Simulation summary

We ran GFN1-xTB (tight binding) on GeSi3 [P-4m2] (+3.6% biaxial strain in the (100) plane) and found that its volume is 24 A^3/atom.
When Al2TeSe [R3m] is calculated with r2SCAN+D3(BJ), the elastic stiffness constant C13 is 8.34 GPa, the elastic stiffness constant C33 is 29.17 GPa, the elastic stiffness constant C44 is 8.08 GPa and the Poisson's ratio ν_H in the Hill approximation is 0.240.
In the lab, unstrained FeBiO3 (R3c) shows a volume of 12.40 Å³/atom (10 K, diffraction). When R-phase FeBiO3 (-1.2% biaxial strain in the (0001) plane) is calculated with DFT (PBEsol), the volume is 12 A^3/atom.
When GaS [R-3m] (+2.4% biaxial strain in the (0001) plane, other dimensions held) is calculated with PBE+D3(BJ), the softest optical mode frequency at q = 0 (negative if unstable) is 69.95 cm^-1.
We ran PET-OMat-S (machine-learned potential) on Mo2W [P-3m1] (+3% uniaxial strain along [0001]) and found that its strain energy is 11.60 meV/atom and its uniaxial stress σ (positive in tension) is 7.513 GPa.
When Ge7Si [Amm2] is calculated with PET-OMAD-S (machine-learned potential), the volume is 22 A^3/atom.
We ran DFT (PBEsol) on AgAl [Fd-3m] and found that its density ρ is 6.711 g/cc, its ⟨d_NN⟩ is 2.788 Å, its cell length a is 6.439 Å and its Ag-site bond length averaged over the 8 nearest neighbours is 2.788 Å.
When Sc2AlN3 [P-3m1] (-1.2% uniaxial strain along [0001]) is calculated with DFT (PBE), the direction-averaged hole mass m_h (harmonic mean) is 0.429 m₀, the strain energy is 2.133 meV/atom and the uniaxial stress σ (positive in tension) is -5.228 GPa.